Within BEEF-vdW, SnCs₂P₂Se₆ (P2₁/c, #14) is found to have a computed least direct gap of 1.83 eV. In the lab, it shows a band gap of 2.06 eV (monoclinic).
CeNaP₂Se₆ (P2₁/c, #14) (r2SCAN+rVV10 optimized structure) was studied in hybrid DFT (HSE06), where its computed least direct gap equals 2.91 eV.
Within HSE06+D3, ZrCuRbSe₃ (Cmcm, #63) is found to have a computed least direct gap of 0.94 eV. Measurements on it find a band gap of 0.95 eV (diffuse reflectance).
Within QSGW, gamma-Ge3N4 (Fd-3m) (on the r2SCAN structure) is found to have a computed least direct gap of 4.33 eV.